compound  symmetry  system  measured  method  remark  result
half-Heusler ZrPtSn  -  -  -  r2SCAN+rVV10  -  lattice thermal conductivity along the a axis at 300 K from the Boltzmann transport equation with r2SCAN 17.49 W/m-K; lattice thermal conductivity along the b axis at 300 K (BTE, r2SCAN) 17.49 W/m-K; c-axis phonon thermal conductivity κph at T = 300 K (Boltzmann transport equation, r²SCAN meta-GGA) 17.49 W/m-K; phonon mean-free-path at a normalised accumulated thermal conductivity of 0.5 at 300 K (Peierls–Boltzmann equation, r²SCAN) 65.2 nm; average LTC at 300 K excluding isotope scattering, from r2SCAN Boltzmann transport calculations 18.45 W/m-K; four-phonon scattering fraction for heat-carrying modes at 300 K from the Boltzmann transport equation with r2SCAN 4.9 %
brownmillerite Ba₂In₂O₅  -  -  -  r2SCANh  -  formation energy per atom -2.32 eV per atom
Fe5Ag4  I4/mmm  -  -  r2SCAN meta-GGA  -  formation energy per atom 0.34 eV per atom
triclinic TaTe₄I  P-1  -  -  r2SCAN+rVV10  -  calculated Kane energy parameter of the lowest vertical band-to-band transition 0.11 eV; calculated absorption onset offset E_onset − Eg 0.22 eV
hexagonal Sr₅Si₇  P-62m  (30-32) face  -  r2SCAN+rVV10  -  work function φ 3.11 eV
tetradymite (Bi₂Te₂S)  R-3m  -  -  r2SCAN+D4  -  frequency of the lowest-lying optic mode at the zone centre 35 cm^-1; highest Γ-point phonon frequency including LO–TO splitting 228 cm^-1; cross-plane static permittivity εs 15.06
orthorhombic Sc₂BiTe  Pbcm  -  -  r2SCAN+rVV10  -  principal plasma energy ratio ħω_p,mid/ħω_p,max 0.75; total solar absorptance of a smooth, flat surface 61 %; luminous transmittance in daylight (10 nm film) 36 %; plasmonic quality factor −ε1/ε2 at 1064 nm 0.00; reflectivity R(λ = 1064 nm) 36 %; difference in %R between polarizations (λ = 1064 nm) 3 points
monoclinic Sc₃CuGa₃  C2/m  -  -  phonons alone in r2SCAN, at 300 K  -  mean free path of conduction electrons at 300 K with the r2SCAN meta-GGA 4.1 nm
tetragonal LiNdOTe  P4/nmm  -  -  r2SCAN+rVV10  -  V/N 20.6 Å3/atom
orthorhombic Ta₂Ni₃S₈  Pbam  (110) face, ISPIN = 1  -  r2SCAN meta-GGA  -  ionization energy 5.69 eV
triclinic Tb₃CuO₆  P-1  -  -  r2SCAN+U  -  formation energy per atom -3.13 eV per atom
tetragonal Ti₄Os₅Al  P4/mmm  -  -  r2SCAN meta-GGA  -  formation energy per atom -0.76 eV per atom
Ti3SiC2  P63/mmc  -  -  r2SCAN, intrinsic part, bands filled at 300 K  -  r²SCAN intrinsic SHC for a spin current polarized along its flow direction 104 ħ/e S/cm; spin Hall conductivity (r2SCAN) -142 ħ/e S/cm
CaZrV2O8  I-4m2  -  -  HSE06 hybrid DFT  -  calculated smallest direct band-gap energy Eg,dir 3.98 eV
C14 Laves phase Li₂Ca  -  -  volume 28.97 Å³/atom (diffraction)  vdW-DF-cx  -  V/N 27.8 Å3/atom
cubic Lu₆Mn₂₃  Fm-3m  -  -  r2SCAN meta-GGA  -  V/N 17.0 Å3/atom
Zn3BeSe4  P-43m  -  -  r2SCAN+rVV10  -  crystallographic density Dx 5.15 g/cm³; E_compound − E_competing phases 16 meV atom⁻¹; cohesive energy of the solid 3.31 eV per atom
trigonal Ta₆CN  P-31c  (0001) face  -  r2SCAN meta-GGA  -  E_surf 2.80 J/m^2
monoclinic BaGdFe₄O₇  P2₁  -  -  r2SCAN+U  -  shear modulus G 33 GPa; Young's modulus 90 GPa
rhombohedral Li₂Ca₂Cu₁₅  R-3m  -  -  r2SCAN meta-GGA  -  smallest principal value of the plasma frequency tensor 4.99 eV; plasma frequency maximized over polarization directions 5.90 eV; plasma frequency for light polarized along a 4.99 eV; plasma frequency for light polarized along b 4.99 eV; plasma frequency ωp along c 5.90 eV; r.m.s. velocity on the Fermi surface 6.84 10⁵ m/s
monoclinic ordered Zr₀.₇₅Ti₀.₂₅GeO₃  Pm  (021) face  -  r2SCAN meta-GGA  -  E_surf 0.61 J/m^2
1T'-TaTe₂  -  -  -  r2SCAN+D4  -  width of the energy window where the principal components of Re ε differ in sign 0.00 eV; C* 4; L* 69; colour coordinate a* 0.00; colour coordinate b* 4; minimum ħω_p over polarizations 1.37 eV
Ba2AgTeO6  I4/m  (123) surface  -  r2SCAN meta-GGA  may be polar  E_surf 0.94 J/m^2
Ba7In3O2  Cmmm  -  -  r2SCAN+rVV10  -  crystallographic density Dx 5.65 g/cm³; E_compound − E_competing phases 6 meV atom⁻¹; cohesive energy of the solid 3.73 eV per atom; Fermi-level density of states 0.52 per eV per atom